{"compound": "Rh₃Ti₂Y", "space_group": "P4/mmm, no. 123", "method": "HSE06", "remark": "without LO-TO splitting", "top optical phonon [cm⁻¹]": 312}
{"compound": "Co4PdPt3", "space_group": "I4/mmm", "method": "PET-OMat-S (machine-learned potential)", "remark": "without LO-TO splitting", "top optical phonon [cm⁻¹]": 238}
{"compound": "CoSiTi", "space_group": "Pnma, no. 62", "method": "PET-OMAD-S (machine-learned potential)", "remark": "without LO-TO splitting", "top optical phonon [cm⁻¹]": 450}
{"compound": "AsIr₂SbSe₂", "space_group": "P2₁, no. 4", "system": "[001] axis strained uniaxially by -0.75%", "method": "PBEsol", "remark": "without LO-TO splitting", "top optical phonon [cm⁻¹]": 262}
{"compound": "CaGePtSi₂", "space_group": "I4mm, no. 107", "method": "PET-OMat-S (machine-learned potential)", "remark": "without LO-TO splitting", "top optical phonon [cm⁻¹]": 338}
{"compound": "BrNaO₂Sr₂", "space_group": "R3̄m, no. 166", "method": "SevenNet-l3i5 (machine-learned potential)", "remark": "without LO-TO splitting", "top optical phonon [cm⁻¹]": 452}
{"compound": "Al₃NiRu₂", "space_group": "P3̄m1, no. 164", "method": "PBEsol", "remark": "without LO-TO splitting", "top optical phonon [cm⁻¹]": 361}
{"compound": "B₂VW", "space_group": "Amm2, no. 38", "system": "external pressure of 10 GPa", "method": "HSE06", "remark": "without LO-TO splitting", "top optical phonon [cm⁻¹]": 749}
{"compound": "InS₂Sc", "space_group": "P6₃/mmc, no. 194", "method": "HSE03", "remark": "without LO-TO splitting", "top optical phonon [cm⁻¹]": 374}
{"compound": "AgInSnTe₄", "space_group": "I4̄, no. 82", "method": "LDA", "remark": "without LO-TO splitting", "top optical phonon [cm⁻¹]": 187}
{"compound": "Pb₇Se₆Te", "space_group": "R3m, no. 160", "method": "MACE-MPA-0 (machine-learned potential)", "remark": "without LO-TO splitting", "top optical phonon [cm⁻¹]": 153}
{"compound": "calcium nitride hydride", "space_group": "P3̄m1, no. 164", "method": "HSE06", "remark": "without LO-TO splitting", "top optical phonon [cm⁻¹]": 777}
{"compound": "C₂SiZr", "space_group": "P3m1, no. 156", "method": "AM05", "remark": "without LO-TO splitting", "top optical phonon [cm⁻¹]": 767}
{"compound": "B₂TaTi", "space_group": "Amm2, no. 38", "method": "SevenNet-l3i5 (machine-learned potential)", "remark": "without LO-TO splitting", "top optical phonon [cm⁻¹]": 598}
{"compound": "NiAu2In", "space_group": "P4/mmm", "method": "r2SCAN", "remark": "without LO-TO splitting", "top optical phonon [cm⁻¹]": 171}
{"compound": "CdPb₃Se₂Te₂", "space_group": "R3m, no. 160", "method": "PBEsol", "remark": "without LO-TO splitting", "top optical phonon [cm⁻¹]": 173}
{"compound": "PdY", "space_group": "Cmcm, no. 63", "system": "[010] axis strained uniaxially by +2.4%", "method": "r2SCAN", "remark": "without LO-TO splitting", "top optical phonon [cm⁻¹]": 160}
{"compound": "barium metaniobate", "space_group": "C2/m, no. 12", "method": "PET-MAD-S 1.6 (machine-learned potential)", "remark": "without LO-TO splitting", "top optical phonon [cm⁻¹]": 841}
{"compound": "Ga₃GeMg₆Si₂", "space_group": "C2, no. 5", "system": "ε_biax = -1.6% in the (001) plane", "method": "r2SCAN", "remark": "without LO-TO splitting", "top optical phonon [cm⁻¹]": 358}
{"compound": "Co₂InY₂", "space_group": "Immm, no. 71", "method": "r2SCAN", "remark": "without LO-TO splitting", "top optical phonon [cm⁻¹]": 274}
{"compound": "C₂GeInMo₄", "space_group": "P6̄m2, no. 187", "method": "PET-MAD-S 1.6 (machine-learned potential)", "remark": "without LO-TO splitting", "top optical phonon [cm⁻¹]": 578}
{"compound": "InGaP2", "space_group": "P3m1", "method": "PBEsol", "remark": "without LO-TO splitting", "top optical phonon [cm⁻¹]": 353, "measured": "InGaP2 (alloy, F-43m): highest zone-centre phonon = 372 cm⁻¹ (infrared transmission)"}
{"compound": "C₂HfN₂V₃", "space_group": "P3m1, no. 156", "method": "PBEsol", "remark": "without LO-TO splitting", "top optical phonon [cm⁻¹]": 667}
{"compound": "AsPd₅Zn", "space_group": "P4/mmm, no. 123", "method": "MACE-MPA-0 (machine-learned potential)", "remark": "without LO-TO splitting", "top optical phonon [cm⁻¹]": 217}